Calculated properties

Calculations on a freestanding sheet of SnPtS4 in C2/m (1L) with DFT-PBE (remark: doubtful: it includes the strain energy of another functional's geometry) yield a formation energy of -0.38 eV/atom.
With DFT-PBE, we obtain for LiGeNbO5 in Pnma a formation energy of -2.27 eV/atom.
Calculations on Al3GaC2O2 in Pm with MACE-MPA-0 (machine-learned potential) (remark: doubtful: it includes the strain energy of another functional's geometry) yield a formation energy of -1.06 eV/atom.
Calculations on Al2B3As4P in Cm with DFT-PBEsol yield a formation energy of -0.06 eV/atom.
With DFT-PBEsol, we obtain for β-diniobium nitride in P-31m a formation energy of -1.10 eV/atom. In experiments on Nb2N (P-31m), the formation enthalpy is -255.6 kJ/mol (298.15 K, combustion bomb calorimetry).
With PET-OMat-S (machine-learned potential), we obtain for Ge2Sb2S5 in Cm a formation energy of -0.21 eV/atom.
Calculations on PbSrNb2O6 in I-42m with SevenNet-0 (machine-learned potential) yield a formation energy of -2.38 eV/atom.
Calculations on rutile stannic oxide with DFT (LDA) (remark: doubtful: it includes the strain energy of another functional's geometry) yield a formation energy of -2.10 eV/atom. When SnO2 (P42/mnm) is measured, the formation enthalpy is -580.7 kJ/mol (tetragonal, 298 K).
Calculations on a freestanding sheet of Bi4Te3S3 with PET-MAD-S 1.6+D3(BJ) (machine-learned potential) yield a formation energy of -0.30 eV/atom.
With LAK, we obtain for Ti3ZrS8 in P2/m (remark: doubtful: it includes the strain energy of another functional's geometry) a formation energy of -1.52 eV/atom.
With r2SCAN+D3(BJ), we obtain for Al2ZnO4 spinel in Fd-3m (remark: doubtful: it includes the strain energy of another functional's geometry) a formation energy of -2.89 eV/atom. When it is measured, the formation enthalpy is -3.06 eV/atom (cubic).
Calculations on RhCo in P-6m2 with RPBE (remark: doubtful: it includes the strain energy of another functional's geometry) yield a formation energy of 0.03 eV/atom.